Calculated properties

Calculations on a (1 1 0)-oriented zinc-blende aluminum phosphide surface (space group F4̄3m, cubic) (thickness t = 5.8 Å) with GGA-PBE yield a calculated minimum direct band gap of 0.549 eV. In the lab, bulk AlP (F-43m) shows a smallest direct gap of 3.62 eV (experimental value from Madelung's handbook). With r²SCAN, we obtain for a (001)-oriented film of sodium chloride (NaCl) (~14 Å thick, outermost Na replaced by K) a calculated minimum direct band gap of 5.476 eV. With HSE06@PBE, we obtain for the (010) surface of CdZn2SSe2 (space group Cm) (8.1 Å film) a calculated minimum direct band gap of 2.673 eV. With HSE, we obtain for a 2D form of GeAsSe (space group Pnna, orthorhombic) (1 layer thick) a calculated minimum direct band gap of 2.801 eV. With r²SCAN, we obtain for a (0 1 0)-oriented SnSi₂Ge₃ surface (space group Imm2, orthorhombic) (18.2 Å film with H-terminated surfaces) a calculated minimum direct band gap of 0.713 eV. Calculations on the (110) surface of CdO (space group F-43m) (9.1 Å film) with r²SCAN+D4 yield a calculated minimum direct band gap of 0.777 eV. In the lab, bulk CdO (rocksalt, Fm-3m) shows a smallest direct gap of 2.3 eV (optical band gap). Calculations on the (110) surface of zinc-blende GaAs (space group F-43m) (6.1 Å film) with HSE06@PBE yield a calculated minimum direct band gap of 1.601 eV. Measurements on bulk GaAs (F-43m) find a band gap of 1.43 eV (bulk). Calculations on a (1 1 0)-oriented SnSSe surface (space group I4₁md, tetragonal) (thickness t = 7.9 Å) with DFT-LDA yield a calculated minimum direct band gap of 0.653 eV. With GGA-PBEsol, we obtain for the (110) surface of LaSO (space group Cmce) (8.0 Å film) a calculated minimum direct band gap of 2.034 eV. With DFT-LDA, we obtain for a 2D form of BiSbSe₃ (space group R3m, rhombohedral) (2-layer stack) a calculated minimum direct band gap of 0.377 eV. With HSE06@PBE, we obtain for a (0001)-oriented alpha-quartz germanium dioxide surface (thickness t = 9.4 Å) a calculated minimum direct band gap of 4.986 eV. When bulk GeO2 (hexagonal, quartz type, P3121) is measured, the band gap is 6.6 eV. With HSE06@PBE, we obtain for tetragonal zinc diphosphide a calculated minimum direct band gap of 2.291 eV. Experiment gives it a smallest direct gap of 2.46 eV (at an unstated temperature). Calculations on CsNC (space group Amm2, orthorhombic) with HSE yield a calculated minimum direct band gap of 6.773 eV. With DFT-LDA, we obtain for a (100)-oriented film of hafnium oxide (HfO₂) (~9 Å thick, outermost Hf replaced by Zr) a calculated minimum direct band gap of 2.881 eV. Calculations on a sheet of WMoSe4 (space group Pmmn) (2 layers) with HSE06@PBE yield a calculated minimum direct band gap of 1.818 eV. When bulk WMoSe4 (alloy, P63/mmc) is measured, the smallest direct gap is 1.6 eV (80 K, reflectance). With DFT-LDA, we obtain for a 2D form of 2H β-gallium selenide (3-layer stack) a calculated minimum direct band gap of 1.133 eV. Experimentally, bulk GaSe (P63/mmc) has a smallest direct gap of 1.97 eV (powder, diffuse reflectance). Calculations on chalcopyrite AgGaS2 (space group I-42d) with HSE06@PBE yield a calculated minimum direct band gap of 2.136 eV. As measured, it has a band gap of 2.75 eV (chalcopyrite). Calculations on a (1 0 1)-oriented beta-Zn₂BaP₂ surface (thickness t = 3.8 Å) with revPBE yield a calculated minimum direct band gap of 0.757 eV. Calculations on ordered Si₀.₅Ge₀.₅ (space group P3̄m1, trigonal) with HSEsol yield a calculated minimum direct band gap of 0.611 eV. Calculations on a (100) film of GaAlN2 (about 10 Å thick ({11-20} on the underlying hexagonal axes)) with HSE06@PBE yield a calculated minimum direct band gap of 3.592 eV. Calculations on rhodium(III) sulfide (Rh₂S₃) (space group R3̄c, rhombohedral) with GGA-PBEsol yield a calculated minimum direct band gap of 0.631 eV. As measured, Rh2S3 (orthorhombic, Pbcn) has a band gap of 0.8 eV (thermal gap). Calculations on TiSiO4 (space group Pmn21) with HSEsol yield a calculated minimum direct band gap of 3.128 eV. With HSE06@PBE, we obtain for a (0 1 0)-oriented ordered LiGa₀.₅Al₀.₅O₂ surface (space group C2/m, monoclinic) (thickness t = 7.2 Å) a calculated minimum direct band gap of 4.230 eV. With HSE06@PBE, we obtain for the (11-20) surface of CsKBr2 (space group R-3m) (9.9 Å film) a calculated minimum direct band gap of 4.880 eV. Calculations on the (001) surface of ZrS2 (space group P21/c) (12.4 Å film) with GGA-PBEsol yield a calculated minimum direct band gap of 1.128 eV. With HSE06@PBE, we obtain for rock-salt lithium iodide a calculated minimum direct band gap of 5.193 eV. Experimentally, LiI (Fm-3m) has a band gap of 6.1 eV (rock salt, mostly low-temperature values). With HSE, we obtain for a (1 1 0)-oriented zinc-blende copper(I) chloride surface (space group F4̄3m, cubic) (thickness t = 5.6 Å) a calculated minimum direct band gap of 3.205 eV. Measurements on bulk CuCl (F-43m) find a band gap of 3.4 eV. Calculations on a 2D form of ordered W₀.₅Mo₀.₅Se₁.₇₅Te₀.₂₅ (space group Pm, monoclinic) (2-layer stack) with HSEsol yield a calculated minimum direct band gap of 1.803 eV. With PBE0@PBE, we obtain for boron nitride (BN) (space group P6̄m2, hexagonal) a calculated minimum direct band gap of 6.559 eV. As measured, BN (hexagonal (h-BN), P63/mmc) has a smallest direct gap of 6.4 eV (film, 300 K, photocurrent spectroscopy). Calculations on a (1 1 0)-oriented chalcopyrite zinc tin phosphide surface (thickness t = 5.9 Å) with GGA-PBE (remark: doubtful: the gap is so narrow that the bands may be crossed or inverted) yield a calculated minimum direct band gap of 0.517 eV. Experimentally, bulk ZnSnP2 (I-42d) has a band gap of 1.45 eV (298 K). Calculations on a (0 0 1)-oriented BiCdS₂Cl surface (space group Pnma, orthorhombic) (thickness t = 18.8 Å) with HSE06@PBE yield a calculated minimum direct band gap of 1.864 eV. Calculations on a (10-10) film of GaN (about 8 Å thick, with Sc for the outermost Ga) with GGA-PBE yield a calculated minimum direct band gap of 1.452 eV.